Calculated properties

DFT (PBE) run on Ni2Cu (space group P-3m1) finished: near-Fermi-level density of states (DOS, window half-width ≈ 0.2 eV) = 1.380 states/eV per atom, average Fermi velocity = 2.415 10⁵ m/s, near-EF spin polarization = -69.73 %, maximum spin magnetic moment on a single atom = 0.456 Bohr magnetons
DFT-LDA run on TiSSe (space group P-3m1) (remark: doubtful) finished: near-Fermi-level density of states (DOS, window half-width ≈ 0.4 eV) = 0.329 states/eV per atom
PET-OMAD-S (machine-learned potential) run on ZrWN2 (space group P-6m2) finished: formation enthalpy = -0.9 eV atom⁻¹
DFT (PBEsol) run on tantalum disulphide (TaS2), 2D form finished: work function = 5.2 eV
DFT (PBE) run on TaC, (110) film, about 8 Å thick finished: work function = 4.0 eV
rSCAN run on PtGe2 (space group Pnnm), (010) surface, 6.3 Å film (remark: doubtful: it includes the strain energy of another functional's geometry) finished: specific surface energy = 1.1 J/m²
BLYP run on NbTi3O8 (space group Cmmm), neutral interstitial H (H_{i}), supercell size: 24 atoms finished: near-Fermi-level density of states (DOS, window half-width ≈ 0.4 eV) = 0.411 states/eV per atom
DFT (PBEsol) run on (10-10)-oriented alpha-ditantalum carbide surface, 8.0 Å slab finished: calculated band-gap energy = 0.0 eV [experiment: bulk Ta2C (P-3m1): band gap = 0 eV (a metal, no gap)]
HSE06@PBE run on (10-10)-oriented wurtzite zinc monoselenide surface (space group P6_3mc), 6.9 Å slab finished: EA = 3.5 eV [experiment: ZnSe (F-43m): electron affinity = 4.09 eV (approximate value)]
PET-OMat-S (machine-learned potential) run on AlInN2 (space group P4/mmm) finished: average volume per atom = 11 A^3/atom
DFT (PBE) run on (001)-oriented RuRhO4 surface (space group P2_1/c), 7.7 Å slab finished: average nearest-neighbor distance = 1.920 Å, z_max − z_min of the slab's atomic positions = 6.590 Å, shortest interatomic distance = 1.840 Å
rSCAN run on GeBiSbSe4 (space group R3m), 2D form, 2L finished: calculated band-gap energy = 0.0 eV
EAM (force field) run on cobalt metal (Co) (space group Fm-3m) finished: average volume per atom = 11 A^3/atom [experiment: volume = 11.13 Å³/atom (diffraction)]
DFT (PBEsol) run on tetrataenite (NiFe) finished: near-Fermi-level density of states (DOS, window half-width ≈ 0.2 eV) = 0.627 states/eV per atom, average Fermi velocity = 4.505 10⁵ m/s, near-EF spin polarization = -30.32 %, maximum spin magnetic moment on a single atom = 2.522 Bohr magnetons [experiment: Fe0.5Ni0.5 (alloy, Fm-3m): ordered moment = 2.6 μB (for Fe, neutron diffraction and magnetometry)]
PET-OMat-S (machine-learned potential) run on Al5AsSb4 (space group R3m), (11-20) surface, 6.4 Å film finished: specific surface energy = 0.6 J/m²
DFT (PBE) run on In4GaAlAs2P4 (space group Cm) finished: crystallographic density Dx = 4.514 g cm⁻³, average nearest-neighbor distance = 2.512 Å, a-axis length = 18.17 Å, lattice constant b = 4.145 Å, c = 8.327 Å, conventional unit cell angle β = 103.2 degrees
DFT (PBEsol) run on (11-20)-oriented RuIr surface (space group R-3m), 5.4 Å slab finished: average nearest-neighbor distance = 2.537 Å, z_max − z_min of the slab's atomic positions = 3.674 Å, shortest interatomic distance = 2.530 Å
DFT (PBE) run on alpha-germanium(II) sulfide, 2D form, 1-layer slab finished: CBM effective mass = 0.27 m0
DFT (PBE) run on CoAgAl (space group I4mm), (100) surface, 4.4 Å film finished: average nearest-neighbor distance = 2.478 Å, z_max − z_min of the slab's atomic positions = 3.696 Å, shortest interatomic distance = 2.213 Å
DFT-LDA run on (100)-oriented RhCo surface (space group C2/m), 16.6 Å slab finished: net magnetic moment μ = 1.0 μ_B/atom
DFT (PBE) run on AgMg3 (space group P63/mmc) (remark: doubtful: it includes the strain energy of another functional's geometry) finished: formation enthalpy = -0.1 eV atom⁻¹
SevenNet-0 (machine-learned potential) run on TaRu3 (space group Pm-3m), Au on the Ru site (AuRu), 1 in every 24 substituted finished: energy of substitution = 0.7 eV
PBE+D3(BJ) run on Fe2SSe (space group P4mm) (remark: doubtful; without LO-TO splitting) finished: highest phonon wavenumber at q = 0 (without LO–TO splitting) = 416 1/cm
DFT (PBEsol) run on titanium monosilicide (TiSi) (space group Cmmm), (010) slab, 10.3 Å slab finished: near-Fermi-level density of states (DOS, window half-width ≈ 0.2 eV) = 0.729 states/eV per atom